Computed values

| crystal | symmetry | system | lab value | method | remark | cell volume per atom [A^3/atom] |
|---|---|---|---|---|---|---|
| rhombohedral ordered In0.75Al0.25P | R3m | - | - | HISS | - | 23.9 |
| monoclinic Hf2H4Se3S | Cm | - | - | SevenNet-0+D3(BJ) (machine-learned potential) | doubtful: it relaxed to a cell whose proportions differ from the given one's by over 8% | 17.3 |
| monoclinic CoK2F2Br2 | C2/m | (001) plane strained biaxially by +2% | - | CHGNet 0.3.0 (machine-learned potential) | - | 23.9 |
| tetragonal Sn4AgAu | P4/mmm | - | - | PET-MAD-S 1.6 (machine-learned potential) | - | 25.6 |
| orthorhombic BiIn6Ba2Sb | Amm2 | - | - | DFT-PBEsol | - | 31.3 |
| cubic In4As3Bi | P-43m | - | - | PBEsol+D3(BJ) | - | 29.4 |
| orthorhombic ordered MgZn0.5Cd0.5PtO4 | Imm2 | -1% [010] uniaxial strain | - | DFT-r2SCAN | - | 11.6 |
| orthorhombic PbSi2Ge3 | Imm2 | - | - | PET-OMAD-S (machine-learned potential) | - | 24.1 |
| hexagonal SnInNi6 | P-6m2 | - | - | DFT-PBEsol | - | 12.4 |
| rhombohedral ordered Sn0.2Ge0.8S0.2Se0.8 | R3m | -1% [0001] uniaxial strain | - | DFT (LDA) | doubtful: it relaxed to a cell whose proportions differ from the given one's by over 8% | 21.7 |
| Au | - | (111) plane strained biaxially by +3% | unstrained Au (Fm-3m): volume = 16.96 Å³/atom (diffraction) | EAM (force field) | - | 17.4 |
| orthorhombic Pt2Ta | Cmcm | - | volume = 15.90 Å³/atom (diffraction) | DFT (LDA) | - | 15.7 |
| Sr2ScNbO6 | C2/m | - | - | DFT-PBEsol | - | 12.9 |
| tetragonal SnAg2MgS4 | P-42m | - | - | DFT-PBEsol | - | 23.1 |
| cubic PdZrBa2O6 | Fm-3m | - | - | rSCAN | - | 13.7 |
| tetragonal CuTa3 | P4/mmm | - | - | DFT-PBEsol | - | 16.2 |
| half-Heusler TiIrSb | F-43m | +2.4% uniaxial strain along [110] | - | PET-OMAD-S+D3(BJ) (machine-learned potential) | - | 18.6 |
| Cu2Sb-type MnAlGe | P4/nmm | +1% uniaxial strain along [001] | unstrained MnAlGe (P4/nmm): volume = 15.15 Å³/atom (diffraction) | DFT-PBEsol | - | 14.5 |
| VSn | I4/mmm | - | - | DFT-HSE06 | - | 18.7 |
| α-SnS | Pnma | at 1.5 GPa | SnS (Pnma) at ambient pressure: volume = 24.31 Å³/atom (diffraction) | vdW-DF3-opt1 | - | 23.3 |
| monoclinic SrGeP2O8 | C2/m | -1% [010] uniaxial strain | unstrained SrGeP2O8 (C2/c): volume = 12.17 Å³/atom (293 K, diffraction) | DFT-r2SCAN | - | 12.2 |
| cubic Ru3NbB | Pm-3m | - | - | mBEEF | - | 13.0 |
| tetragonal SnAg4Sb | P4/mmm | (110) plane strained biaxially by +1% | - | r²SCAN+SOC | - | 20.5 |
| tetragonal LaMg4 | I4/m | - | - | DFT-r2SCAN | - | 26.3 |